First-principles data

Hg4Sr2Ba (Immm, #71), ε_biax = -4.5% in the (001) plane, all other strains zero / HSE / calculated band gap 0.00 eV
Ir2ScHf (P42/mmc, #131), +2.4% strain applied along the [100] axis / HSE / calculated band gap 0.00 eV
C4H5BrClN3 (P-1, #2) / r2SCAN+rVV10 / calculated band gap 2.54 eV
rhombohedral AlBiO3 (R3c, #161), (11-20) biaxial strain, ε = +1% / HSE / calculated band gap 4.23 eV
Cs2UO2Cl4 (C2/m), +2.25% biaxial strain in the (001) plane / r2SCAN+D4 / calculated band gap 2.55 eV
Mn2Ge (P63/mmc, #194), without spin polarization / WC / calculated band gap 0.00 eV
Hg2GeSiP4 (I-4) / GGA-PBEsol / calculated band gap 0.63 eV
ordered In0.5Al0.5Sb0.25As0.75 (P3m1, #156) / GAM / calculated band gap 0.00 eV
Li2TeI6 (R-3, #148) / mBJ / calculated band gap 2.39 eV
Al4NP2As (Pmm2, #25) / HSE (remark: doubtful) / calculated band gap 0.33 eV
ordered GeSe0.5Te0.5 (Pmn21, #31) / GW (G0W0 from HSE06) / calculated band gap 0.82 eV
AuAgK2Rb2Sb2 (Pm, #6) / revM11 / calculated band gap 5.34 eV
Au3CoZr2 (P4mm, #99), in the unit cell of Zr2PdAu3 / r²SCAN / calculated band gap 0.00 eV
A15 AlNb3 (Pm-3n, #223) / SG4 / calculated band gap 0.00 eV [expt.: band gap = 0 eV (a metal, no gap)]
FeNi3 (Pmmn, #59), (001) biaxial strain, ε = -1% / HSE / calculated band gap 0.00 eV
HfTe (P4/nmm, #129) / optPBE-vdW / calculated band gap 0.00 eV